First-principles data

Q: What does PBE give for rhombohedral Co2FeNi in R-3m, No. 166?
A: The density of states within about 0.2 eV of the Fermi energy is 1.183 states/eV per atom, the mean magnitude of the group velocity on the Fermi surface is 2.561 10⁵ m/s, the spin polarisation near the Fermi level is -69.90 %, the largest local magnetic moment (spin contribution) is 2.445 μB, the orientationally averaged unscreened plasma frequency is 5.851 eV and the free-carrier plasma energy in the ab plane is 5.982 eV.

Task: estimate the PET-MAD-S 1.6 (machine-learned potential) result for fluorite-type silica in Fm-3m, No. 225.
Answer: cell volume per atom 7.8 A^3/atom
In experiments on SiO2 (P3121), the volume is 12.62 Å³/atom (diffraction).

Q: What does PBEsol give for Na6LiAgS4 in C2/m (+1% biaxial strain in the (010) plane)?
A: The cell volume per atom is 23.0 A^3/atom.

Task: estimate the rev-vdW-DF2 result for monoclinic ordered Al0.5Ga1.5NSb in Cm, No. 8.
Answer: density of states within about 0.2 eV of the Fermi energy 0.205 states/eV per atom

Task: estimate the PET-OMat-S (machine-learned potential) result for rorisite (CaClF) in P4/nmm, No. 129 (remark: without LO-TO splitting).
Answer: highest-frequency Γ mode without LO–TO splitting 328 1/cm

Task: estimate the MACE-MPA-0+D3(BJ) (machine-learned potential) result for monoclinic ordered Si0.5Sn0.5 in Cm, No. 8 ((001) plane strained biaxially by +2%).
Answer: cell volume per atom 26.9 A^3/atom

Task: estimate the r2SCAN result for tetragonal Pb3SnTe4 in P4/mmm, No. 123 ((001) plane strained biaxially by +1.2%).
Answer: computed band-gap energy 0.67 eV

Q: What does PBEsol give for monoclinic ordered PtSi0.25Ge0.75 in Pm, No. 6 ((010) plane strained biaxially by -0.5%)?
A: The density of states within about 0.2 eV of the Fermi energy is 0.244 states/eV per atom, the strain energy is 0.520 meV/atom and the average of the two in-plane principal stresses (tension taken as positive) is -1.022 GPa.

Task: estimate the SevenNet-0 (machine-learned potential) result for rhombohedral Al2As6Ga5P in R3m, No. 160 (remark: without LO-TO splitting).
Answer: highest-frequency Γ mode without LO–TO splitting 353 1/cm

Q: What does PET-OMat-S (machine-learned potential) give for Ge3Si3N8 in P-6 (-2% biaxial strain in the (0001) plane)?
A: The cell volume per atom is 11.2 A^3/atom.

Q: What does PBEsol give for orthorhombic CuHfNaSe3 in Pnma, No. 62 (uniaxial [001] strain of +3.6%, laterally clamped)?
A: The strain energy is 8.032 meV/atom and the axial stress under uniaxial loading (tensile positive) is 3.278 GPa.

Q: What does PBEsol give for trigonal ordered Cd0.75Hg0.25Te in P3m1, No. 156 ((0001) plane strained biaxially by -0.5%)?
A: The lattice strain perpendicular to the (0001) planes is 0.385 %.

Task: estimate the MACE-MPA-0 (machine-learned potential) result for tetragonal Cd5OSe4 in I4/mmm, No. 139.
Answer: incompressibility 55 GPa

Q: What does PET-MAD-S 1.6 (machine-learned potential) give for monoclinic Al2As4InSb in Pm, No. 6 (remark: without LO-TO splitting)?
A: The highest-frequency Γ mode without LO–TO splitting is 372 1/cm.

Task: estimate the PBE+D3(BJ) result for tetragonal Cu2WS4 (copper tungsten sulfide) in P-42m, No. 111 ((001) plane strained biaxially by +3%).
Answer: unit cell dimension a 5.541 angstrom, c lattice constant 4.977 angstrom, ρ 4.773 g/cm³, average distance from each atom to its closest neighbor 2.271 angstrom, min. W–1NN distance 2.246 angstrom and longest W–X distance (X = first-shell neighbor) 2.246 angstrom
Experimentally, unstrained Cu2WS4 (P-42m) has a = 5.415, c = 5.255 Å (powder XRD).

Task: estimate the LAK result for trigonal BIn3N4 in P3m1, No. 156.
Answer: E_form 0.06 eV/atom

Task: estimate the LDA result for tetragonal ordered Si0.25Ge0.75 in P-4m2, No. 115.
Answer: incompressibility 79 GPa

Task: estimate the PBEsol result for Ti4AlSi3 in Pm (-1.6% biaxial strain in the (010) plane).
Answer: cell volume per atom 14.7 A^3/atom

Q: What does PBEsol give for trigonal TiO2 (titanium dioxide) in P3_221, No. 154?
A: The computed minimum vertical band gap is 3.516 eV.
Experimentally, TiO2 (anatase, I41/amd) has a smallest direct gap of 3.5 eV.

Q: What does r2SCAN give for orthorhombic AgMo in Cmmm, No. 65 (uniaxial strain ε = -1.2% along [100])?
A: The density of states within about 0.2 eV of the Fermi energy is 0.636 states/eV per atom and the mean magnitude of the group velocity on the Fermi surface is 6.099 10⁵ m/s.

Task: estimate the PET-MAD-S 1.6 (machine-learned potential) result for orthorhombic Al6Cu3IrRu4 in Amm2, No. 38 (+4.5% [001]/[010] shear strain).
Answer: strain energy 4.504 meV/atom and shearing stress (τ) 2.409 GPa

Q: What does PBEsol give for trigonal Co6Pd in P-3m1, No. 164 (+1.5% (0001) biaxial strain, out-of-plane dimension fixed)?
A: The net magnetization is 1.45 Bohr magnetons per atom.

Task: estimate the PBE result for trigonal Ge3HfSi2 in P3m1, No. 156.
Answer: E_form 0.23 eV/atom

Task: estimate the r2SCAN+rVV10 result for InGa4P2Bi3 in R3m.
Answer: density of states within about 0.2 eV of the Fermi energy 0.082 states/eV per atom

Q: What does PBE+D3(BJ) give for AlVAs2I2 in Amm2?
A: The density of states within about 0.4 eV of the Fermi energy is 0.498 states/eV per atom and the largest local magnetic moment (spin contribution) is 2.326 μB.

Task: estimate the r2SCAN result for tetragonal KLaO6Zr2 in P4/mmm, No. 123 (remark: doubtful).
Answer: directionally averaged hole effective mass (harmonic mean) 1.607 mₑ

Task: estimate the rev-vdW-DF2 result for hexagonal MoReS4 in P-6m2, No. 187.
Answer: ρ 6.430 g/cm³, average distance from each atom to its closest neighbor 2.409 angstrom, unit cell dimension a 3.175 angstrom, c lattice constant 12.14 angstrom and mean S-site bond distance (CN = 3) 2.409 angstrom

Task: estimate the GW (G₀W₀@PBE) result for monoclinic Al3O6Sc in Cm, No. 8 ((100) plane strained biaxially by +3.6%).
Answer: computed minimum vertical band gap 6.900 eV

Q: What does r2SCAN give for rhombohedral HgPbSe2 in R-3m, No. 166 (at 1 GPa)?
A: The unit cell dimension a is 4.217 angstrom, the c lattice constant is 20.28 angstrom, the ρ is 9.023 g/cm³, the average distance from each atom to its closest neighbor is 2.929 angstrom and the mean Se-site bond distance (CN = 6) is 2.966 angstrom.

Task: estimate the r2SCAN+D3(BJ) result for AgGaSSe in Amm2 (remark: doubtful: it includes the strain energy of another functional's geometry).
Answer: E_form -0.34 eV/atom

Task: estimate the BLYP result for CaTeO3 in P21/m.
Answer: CBM effective mass 1.04 mₑ

Task: estimate the WC result for L10 GaTi.
Answer: density of states within about 0.2 eV of the Fermi energy 0.683 states/eV per atom and mean magnitude of the group velocity on the Fermi surface 4.276 10⁵ m/s